Calculated properties

When orthorhombic Mg₁₄SiAs (Amm2, #38) is calculated with PBE, the density of states within about 0.4 eV of the Fermi level is 0.420 states/eV per atom. We ran GFN1-xTB (tight binding) on trigonal Nb₂ZrSnS₈ (P3m1, #156) (remark: doubtful: it relaxed to a cell whose proportions differ from the given one's by over 8%) and found that its lowest optical phonon at the zone centre (negative if imaginary) is -112.6 cm⁻¹. When orthorhombic Zr₂SrBaO₆ (Amm2, #38) (+0.5% uniaxial strain along [001]) is calculated with rigid-ion Morse (force field) (remark: doubtful), the energy relative to the unstrained cell is 0.263 meV/atom and the uniaxial stress, positive in tension is 1.145 GPa. We ran r²SCAN on orthorhombic VNb₂HfO₈ (Cmmm, #65) (remark: doubtful: it includes the strain energy of another functional's geometry) and found that its energy of formation is -3.10 eV per atom. We ran PBE on monoclinic Zn₂HgCdTe₄ (Cm, #8) and found that its mean electron mass is 0.03 electron masses. We ran PBE on In2AlP2As (Imm2) (on the lattice of In2GaP2As) and found that its mean electron mass is 0.07 electron masses. When MgZn4S5 (I-4m2) is calculated with PET-MAD-S 1.6 (machine-learned potential) (remark: without LO-TO splitting), the top optical phonon is 404 cm⁻¹. We ran GFN1-xTB (tight binding) on hexagonal MoSSe (P-6m2, #187) (+5.4% shear strain between [1-100] and [11-20]) and found that its energy relative to the unstrained cell is 8.802 meV/atom and its shear stress is 2.749 GPa. We ran PET-OMat-S (machine-learned potential) on cubic TaSTe (F-43m, #216) (on the lattice of ReSTe) and found that its shear modulus (Hill average) is 11.77 GPa, its Young's modulus (Hill average) is 33.68 GPa, its elastic constant C11 is 94.79 GPa, its elastic constant C12 is 73.41 GPa, its elastic constant C44 is 12.55 GPa and its Poisson's ratio (Hill average) is 0.430. We ran rVV10 on trigonal TaSi₃C₂Ge₂ (P3m1, #156) and found that its energy of formation is 0.22 eV per atom. When cubic Sn₂CoMn (Fm-3m, #225) (-0.8% biaxial strain in the (111) plane) is calculated with PET-OMat-S (machine-learned potential) (remark: not the ground state), the energy relative to the unstrained cell is 0.368 meV/atom and the mean in-plane stress, positive in tension is -0.438 GPa. When hexagonal NbTaC₂ (P-6, #174) (+3% biaxial strain in the (0001) plane) is calculated with LDA, the lattice constant a is 5.386 Å, the lattice constant c is 5.821 Å, the density is 10.15 g/cm³, the mean distance to the nearest neighbour is 2.155 Å, the shortest distance from Nb to its first shell of neighbours is 2.192 Å and the longest distance from Nb to its first shell of neighbours is 2.216 Å. When B2 MnNi is calculated with WC, the net moment is 2.15 μB per atom. We ran PW91 on α-WO₃ (P4/nmm, #129) (+2.25% uniaxial strain along [001], other dimensions held) (remark: without LO-TO splitting) and found that its top optical phonon is 1013 cm⁻¹. When cubic TiH₂ is calculated with r²SCAN (remark: without LO-TO splitting), the top optical phonon is 1322 cm⁻¹. When unstrained NiO (Fm-3m) is measured, the volume is 9.08 Å³/atom (diffraction). When rhombohedral NiO (R-3m, #166) (+2.4% uniaxial strain along [0001]) is calculated with MACE-MPA-0 (machine-learned potential), the volume is 9.7 Å³ per atom. We ran AM05 on trigonal ZnCdS₂ (P3m1, #156) (+2.4% biaxial strain in the (0001) plane) and found that its energy relative to the unstrained cell is 7.755 meV/atom and its mean in-plane stress, positive in tension is 2.541 GPa. We ran SevenNet-0 (machine-learned potential) on AlInO3 (R-3c) and found that its elastic constant C44 is 71.21 GPa, its Poisson's ratio (Hill average) is 0.344, its longitudinal speed of sound in a polycrystal is 6.417 km/s, its transverse speed of sound in a polycrystal is 3.129 km/s and its elastic Debye temperature is 480.6 K. When monoclinic Ge₅Si₁₁ (Pm, #6) (-1% biaxial strain in the (001) plane) is calculated with PBEsol (remark: doubtful: the gap is so narrow that the bands may be inverted), the hole mass (harmonic mean over directions) is 0.173 m_e. When rhombohedral AgCo₃Ta₂ (R-3m, #166) is calculated with MACE-MPA-0 (machine-learned potential) (remark: without LO-TO splitting), the top optical phonon is 344 cm⁻¹. We ran rVV10 on tetragonal Al₂AsSb (P-4m2, #115) (-1% uniaxial strain along [100]) and found that its computed band gap is 0.63 eV. We ran PBE on tetragonal Cu₃Fe₅ (I4/mmm, #139) and found that its spin polarisation near the Fermi level is -49.79 % and its largest spin moment on one atom is 2.567 μB. When tetragonal Ni₃Pt₃FeTi (P-4m2, #115) is calculated with EAM (force field), the volume is 12.9 Å³ per atom. When tetragonal SnZnO₂ (P4mm, #99) is calculated with MACE-MPA-0+D3(BJ) (machine-learned potential) (remark: without LO-TO splitting), the top optical phonon is 532 cm⁻¹. When monoclinic Ni₂NbSc (Pm, #6) (+2.4% uniaxial strain along [100]) is calculated with PBE, the density of states within about 0.2 eV of the Fermi level is 0.797 states/eV per atom and the mean Fermi velocity is 1.983 10⁵ m/s. When HgZnS2 (P3m1) (on the lattice of HgZnSe2) is calculated with Stillinger-Weber (force field), the lowest optical phonon at the zone centre (negative if imaginary) is 77.93 cm⁻¹. When rhombohedral Sn₂Si₃Ge₅ (R3m, #160) (+6.75% shear strain between [010] and [001]) is calculated with PBEsol, the energy relative to the unstrained cell is 13.89 meV/atom and the shear stress is 2.693 GPa. When FePS3 (C2/m) (+1.5% biaxial strain in the (001) plane) is calculated with rVV10, the net moment is 0.79 μB per atom. Experimentally, Ag (Fm-3m) has a shear modulus of 30.3 GPa (fcc), a Young's modulus of 81 GPa, a C11 of 122.2 GPa, a C12 of 89.4 GPa (single crystal), a C44 of 45.5 GPa (cubic, single crystal, 298 K, adiabatic) and a Poisson's ratio of 0.37 (fcc, 298 K). When Ag is calculated with PET-OMat-S (machine-learned potential), the shear modulus (Hill average) is 21.85 GPa, the Young's modulus (Hill average) is 60.52 GPa, the elastic constant C11 is 102.5 GPa, the elastic constant C12 is 79.88 GPa, the elastic constant C44 is 33.95 GPa and the Poisson's ratio (Hill average) is 0.385. We ran PBE on orthorhombic CdSeO₄ (Cmcm, #63) and found that its density is 4.634 g/cm³, its mean distance to the nearest neighbour is 1.775 Å, its lattice constant a is 5.706 Å, its lattice constant b is 8.692 Å, its lattice constant c is 7.382 Å and its mean distance from the Cd site to its 6 nearest neighbours is 2.342 Å. When orthorhombic Ga₃InP₂As₂ (Amm2, #38) is calculated with LDA, the volume is 22.1 Å³ per atom. We ran optB86b-vdW on trigonal Pt₂Pd₃Ge₂V₃ (P3m1, #156) and found that its density of states within about 0.2 eV of the Fermi level is 1.133 states/eV per atom, its spin polarisation near the Fermi level is 18.34 % and its largest spin moment on one atom is 1.350 μB.